Relaxed structures from a DFT study of diamond (Fd-3m) with Bi on 1.56% of the C sites (2.8×10²¹ cm⁻³); periodic array of neutral dopants, at the undoped r2SCAN lattice

They can include metastable forms, forms that only their symmetry keeps from distorting, and reference structures, such as a clean host or a free molecule. Many lattices were held, and may come from another functional.

A doped cell (1 Bi and 63 C atoms), relaxed in r2SCAN on the undoped crystal's lattice:
64
Lattice="7.1195 0 0 0 7.1195 0 0 0 7.1195" pbc="T T T"
C 0.416 0.506 0.506
C 3.993 0.451 0.451
C 2.231 2.213 0.451
C 5.778 2.236 0.451
C 0.474 3.943 0.506
C 4.016 3.998 0.451
C 2.286 5.756 0.506
C 5.723 5.814 0.506
C 3.112 1.332 1.332
C 4.897 3.117 1.332
C 6.675 4.895 1.344
C 1.334 6.674 1.344
C 6.676 1.37 1.37
C 1.334 3.079 1.37
C 3.15 4.896 1.37
C 4.859 6.673 1.37
C 2.231 0.451 2.213
C 5.778 0.451 2.236
C 0.445 2.225 2.225
C 4.005 2.225 2.225
C 2.231 3.998 2.236
C 5.778 3.998 2.213
C 0.445 5.785 2.225
C 4.005 5.785 2.225
C 4.897 1.332 3.117
C 1.334 1.37 3.079
C 3.112 3.117 3.117
C 6.676 3.079 3.079
C 1.334 4.895 3.106
C 4.859 4.896 3.079
C 3.15 6.673 3.079
C 6.675 6.674 3.106
C 0.474 0.506 3.943
C 0.416 3.943 3.943
C 2.286 5.814 3.943
C 5.723 5.756 3.943
C 4.016 0.451 3.998
C 2.231 2.236 3.998
C 5.778 2.213 3.998
C 3.993 3.998 3.998
C 6.45 4.67 4.67
C 1.56 6.899 4.67
C 6.675 1.344 4.895
C 3.15 1.37 4.896
C 1.334 3.106 4.895
C 4.859 3.079 4.896
C 3.124 4.895 4.895
C 4.885 6.674 4.895
C 2.286 0.506 5.756
C 5.723 0.506 5.814
C 0.445 2.225 5.785
C 4.005 2.225 5.785
C 2.286 3.943 5.814
C 5.723 3.943 5.756
Bi 0.445 5.785 5.785
C 4.005 5.785 5.785
C 1.334 1.344 6.674
C 4.859 1.37 6.673
C 3.15 3.079 6.673
C 6.675 3.106 6.674
C 4.885 4.895 6.674
C 3.124 6.674 6.674
C 1.56 4.67 6.899
C 6.45 6.899 6.899
